Calculations on orthorhombic Ge3SiO8 [Cmmm, orthorhombic] ((100) plane strained biaxially by +0.5%) with rigid-ion Morse (force field) yield a volume of 9.2 Å³/atom.
With MACE-MPA-0 (machine-learned potential), we obtain for tetragonal Sr2IrNiO6 [I4/m, tetragonal] (at 4 GPa) a volume of 12.3 Å³/atom.
With PET-MAD-S 1.6 (machine-learned potential), we obtain for hexagonal YGa2 [P6/mmm, hexagonal] a volume of 20.7 Å³/atom. In experiments on it, the volume is 21.10 Å³/atom (diffraction).
With PET-MAD-S 1.6 (machine-learned potential), we obtain for monoclinic SrCaCd4Bi4 [P2/m, monoclinic] ((001) plane strained biaxially by +1.5%) a volume of 32.5 Å³/atom.
With MACE-MPA-0 (machine-learned potential), we obtain for VHI [P63/mmc] (at 6 GPa) a volume of 20.4 Å³/atom.
Calculations on rhombohedral Ga4PAs2Sb [R3m, rhombohedral] ((0001) plane strained biaxially by +3%) with DFT (PBEsol) yield a volume of 24.5 Å³/atom.
With SevenNet-l3i5 (machine-learned potential), we obtain for tetragonal Cu2FeSnSe4 [I-42m, tetragonal] a volume of 23.5 Å³/atom.
Calculations on TiSiC2 [P63mc] with DFT (PBE) yield a volume of 11.8 Å³/atom.
With DFT-LDA, we obtain for tetragonal ScCu2 [I4/mmm, tetragonal] a volume of 13.7 Å³/atom.
With AM05, we obtain for Ti2HgN2 [P4mm] a volume of 15.6 Å³/atom.
Calculations on tetragonal Ti2PN [P4/mmm, tetragonal] (at 3 GPa) with DFT (PBE) yield a volume of 12.5 Å³/atom.
Calculations on ZrFe6Ge6 [P6/mmm] with SevenNet-0 (machine-learned potential) yield a volume of 13.8 Å³/atom. Experiment gives it a volume of 13.59 Å³/atom (diffraction).
Calculations on orthorhombic TaMo3S8 [Imm2, orthorhombic] ((010) plane strained biaxially by +3%) with r²SCAN+D3(BJ) yield a volume of 19.1 Å³/atom.
Calculations on orthorhombic Co3Ag [Pmmm, orthorhombic] with EAM (force field) yield a volume of 12.9 Å³/atom.
With DFT (PBE), we obtain for rhombohedral TiCoGe2Si2 [R3m, rhombohedral] a volume of 15.7 Å³/atom.
Calculations on IrCo2 [P-3m1] with DFT (PBEsol) (remark: not the ground state) yield a volume of 11.9 Å³/atom.
Calculations on rhombohedral Li2I3 [R-3c, rhombohedral] with SevenNet-l3i5 (machine-learned potential) yield a volume of 31.1 Å³/atom.
Calculations on Mn7CrP2As4 [Cm] with DFT (PBE) yield a volume of 13.5 Å³/atom.
With CHGNet 0.3.0 (machine-learned potential), we obtain for alpha-cristobalite GeO2 a volume of 15.2 Å³/atom. As measured, GeO2 (P42/mnm) has a volume of 9.26 Å³/atom (diffraction).
With DFT (PBE), we obtain for trigonal Sn2GeSeTe2 [P-3m1, trigonal] ((0001) plane strained biaxially by +1.6%) a volume of 30.1 Å³/atom.
With DFT (r2SCAN), we obtain for Al (at 4 GPa) a volume of 15.3 Å³/atom. In experiments on Al (Fm-3m) at ambient pressure, the volume is 16.41 Å³/atom (diffraction).
Calculations on rhombohedral Ca2SeTe [R-3m, rhombohedral] with DFT (PBE) yield a volume of 29.5 Å³/atom.
With DFT (r2SCAN), we obtain for NbGa3 [I4/mmm] a volume of 15.7 Å³/atom. When NbGa3 (I4/mmm) is measured, the volume is 15.65 Å³/atom (293 K, diffraction).
With PET-OMat-S (machine-learned potential), we obtain for L12 ScGa3 a volume of 17.5 Å³/atom. Experimentally, it has a volume of 17.17 Å³/atom (diffraction).
With DFT (r2SCAN), we obtain for orthorhombic Zr4HfO10 [Immm, orthorhombic] (at 6 GPa) a volume of 10.7 Å³/atom.
Calculations on monoclinic Ni5Ge3 [C2/c, monoclinic] (at 5 GPa) with PW91 yield a volume of 12.3 Å³/atom.
With PET-OMat-S (machine-learned potential), we obtain for orthorhombic NbZr2MoB8 [Pmmm, orthorhombic] a volume of 9.7 Å³/atom.
With SevenNet-0 (machine-learned potential), we obtain for tetragonal Th2SbPTe2 [P-4m2, tetragonal] a volume of 28.0 Å³/atom.
Calculations on rutile SnO2 with AM05 yield a volume of 12.3 Å³/atom. Experiment gives it a volume of 11.91 Å³/atom (diffraction).
With PET-OMat-S (machine-learned potential), we obtain for monoclinic MnCoB2 [P2_1/m, monoclinic] a volume of 8.0 Å³/atom.
With DFT (r2SCAN), we obtain for monoclinic ScTaO4 [C2/c, monoclinic] a volume of 11.1 Å³/atom.
Calculations on HfO2 [C2/m] (-0.8% biaxial strain in the (100) plane) with DFT (PBE) yield a volume of 14.5 Å³/atom. In the lab, unstrained HfO2 (P21/c) shows a volume of 11.53 Å³/atom (diffraction).